DFT results

r2SCAN+rVV10 gives Li2MgSnSe4 in I-4 a compression modulus of 35 GPa.

r²SCAN predicts that Ca<sub>16</sub>Y<sub>31</sub>AlO<sub>64</sub> in R-3m has a ρ of 4.22 g/cm3, a signed distance to the hull of all other phases (positive above) of 69 meV atom⁻¹ and a crystal binding energy relative to isolated atoms of 6.69 eV per atom.

LDA gives Hf6Cd4Tl2N3 in C2/m a shear modulus of elasticity of 69 GPa and a Young modulus of 176 GPa.

r²SCAN gives Ti<sub>4</sub>TaNbO<sub>13</sub> in P2/m a formation energy of -3.18 eV per atom.

HSE06 gives KLaHf<sub>2</sub>O<sub>6</sub> in P2<sub>1</sub>/m a theoretical band gap of 5.22 eV.

r²SCAN gives the (111) surface of Pr2O3 in Ia-3 (remark: 4f levels left out) an ionization potential (IP) of 5.23 eV.

r²SCAN gives Mg<sub>2</sub>CdS<sub>3</sub> in Fdd2 a shear modulus of elasticity of 20 GPa and a Young modulus of 53 GPa.

r²SCAN gives Co<sub>2</sub>Ni<sub>5</sub> in C2/c a compression modulus of 222 GPa.

the study of doping limits (r2SCAN+rVV10, against HSE06's band edges) predicts that Y<sub>4</sub>As<sub>2</sub>Se<sub>3</sub> in P-3m1 has a Fermi-level limit for hole doping, measured upward from the top of the valence band of 1.15 eV and an n-type doping limit below the CBM of 0.54 eV.

r²SCAN gives lanthanum borogermanate (LaGeBO<sub>5</sub>) in P3<sub>1</sub> an atomic volume of 12.2 Å3/atom. In the lab, it shows a volume of 12.23 Å³/atom (diffraction).

r2SCAN+rVV10 gives the (013) facet of vanadyl arsenate (VO(AsO<sub>4</sub>)) in Pnma a surface energy per unit area of 0.78 J m-2.

HSE06 predicts that Li<sub>2</sub>Ag<sub>4</sub>Be<sub>3</sub>Ge<sub>3</sub>S<sub>12</sub> in Pc has an atomic volume of 19.5 Å3/atom.